crystal; symmetry; case; theory; calculated smallest direct gap [eV]; experimental value
cubic potassium hexabromostannate; -; -; PBE0@PBE; 2.893; -
Ga3TeSeS; -; two-dimensional crystal, under an in-plane biaxial strain of +3%; PBE0@PBE; 2.703; -
KBiO2; R-3m; P = 7.5 GPa; r2SCAN+D3(BJ); 2.064; -
beta-GaSe; P63/mmc; -; HSE06@PBE; 1.599; smallest direct gap = 1.97 eV (powder, diffuse reflectance)
O2-LCO; -; -2.25% isotropic strain within the (0001) plane; HSE; 4.233; -
tungsten disulphide; -; two-dimensional crystal, under an in-plane biaxial strain of -2%; HSE; 2.587; -
Mg3ZnO4; Cmmm; -; GW (G0W0@PBE); 5.693; -
KGaSTe; R3m; -; GGA-PBEsol; 0.674; -